crystal & symmetry & functional & result & measured \\
\hline
fcc cobalt metal & - & LDA & bulk modulus 272 GPa & bulk modulus 182 GPa (300 K) \\
Ta₃Si₅ & Pmmm, orthorhombic & PBE & density 9.169 g/cm³; mean distance to the nearest neighbour 2.564 Å; lattice constant a 3.535 Å; lattice constant b 3.556 Å; lattice constant c 9.841 Å; mean distance from the Si site to its 8 nearest neighbours 2.638 Å & - \\